Calculated properties

With PBE0@PBE, we obtain for anatase hafnium oxide a calculated smallest direct gap of 7.299 eV. In the lab, HfO2 (monoclinic, P21/c) shows a smallest direct gap of 5.61 eV (powder, 300 K, diffuse reflectance).

Calculations on PbZnPF (P4/nmm) with PBE yield a calculated smallest direct gap of 0.523 eV.

Calculations on beta-silicon carbide with PBE0@PBE yield a calculated smallest direct gap of 6.433 eV. When SiC (F-43m) is measured, the smallest direct gap is 6.0 eV (3C, 298 K).

Calculations on Ga4AlN5 (I-4) with HSE06@PBE yield a calculated smallest direct gap of 3.513 eV. In experiments on Al0.2Ga0.8N (alloy, P63mc), the optical gap is 3.88 eV (film, 298 K, n-type, on sapphire, transmission cut-off near 320 nm, optical transmission).